Simulation summary

Q: What does DFT-HSE06 give for B20 RhGe [P213]?
A: The theoretical band gap is 0.00 eV.
In experiments on RhGe (P213), the band gap is 0 eV (a metal, no gap).